DFT results

* TiSiN2S (No. 8): GGA-PBE (remark: doubtful) electron effective mass 1.82 m_e
* silver aluminum sulfide (No. 156): GGA-PBEsol lattice constant a 3.496 Å, lattice constant c 6.754 Å, density 4.623 g/cm³, mean distance to the nearest neighbour 2.397 Å, shortest distance between two atoms 2.370 Å [lab value: a = 3.5, c = 6.84 Å (diffraction); AgAlS2 (chalcopyrite, I-42d): density 3.94 g/cm³]